Calculated properties

Compound & Space group & System & Method & Remark & Calculated largest energy gap near the Fermi level [eV] & Calculated occupied-unoccupied gap [eV] & measured \\
\hline
KCeSiS4 & P21 & P substituting for S (site 2 of 4), 12.5% P & PBEsol+D3(BJ) & - & 0.717 & 0.000 & undoped KCeSiS4 (P21): band gap = 2.68 eV (powder, diffuse reflectance) \\
Sc4C3 & I-43d & Bi substituting for Sc, 1 in 16 & HSE06 & - & 1.245 & 1.245 & - \\
MgNiO$_2$ & #47 & copper atom occupying a nickel lattice site (Cu$_{Ni}$), substitution level 1/8 & revPBE0 & doubtful & 3.303 & 3.303 & - \\
Cd$_5$Hg$_2$Te$_7$ & #8 & - & HSE06 & - & 0.821 & 0.821 & - \\
chalcostibite CuSbS2 & Pnma & Ge substituting for S (3-fold site), 1 in 16 & HSE06 & - & 0.374 & 0.079 & undoped CuSbS2 (Pnma): band gap = 1.5 eV \\
Ag$_6$Mo$_2$O$_7$F$_3$Cl & #156 & hydrogen atom occupying an oxygen lattice site (H$_{O}$) (site 2 of 3), substitution level 1/14 & r2SCAN+rVV10 & - & 1.127 & 0.887 & - \\
CaZnSi$_2$N$_4$ & #82 & - & HISS & - & 4.959 & 4.959 & - \\
PtBr$_2$I$_2$ & #2 & aluminum atom occupying a platinum lattice site (Al$_{Pt}$), substitution level 1/6 & r2SCAN+D3(BJ) & - & 1.094 & 0.000 & - \\
stannite-type Cu$_2$CdSiTe$_4$ & - & - & HSE06 & - & 1.271 & 1.271 & - \\
cubic barium metastannate & - & germanium atom occupying a tin lattice site (Ge$_{Sn}$), substitution level 1/8 & HSEsol & - & 2.171 & 2.171 & undoped BaSnO3 (perovskite, Pm-3m): band gap = 3.1 eV \\
roquesite (copper indium disulfide) & - & hafnium atom occupying an indium lattice site (Hf$_{In}$), substitution level 1/8 & PBEsol & - & 0.227 & 0.000 & undoped CuInS2 (chalcopyrite, I-42d): band gap = 1.53 eV (300 K) \\
Bi$_2$Sb$_4$Se$_3$Te$_6$ & #1 & arsenic atom occupying a selenium lattice site (As$_{Se}$) (next to 1 Bi and 5 Sb), substitution level 1/6 & rSCAN & - & 0.227 & 0.000 & - \\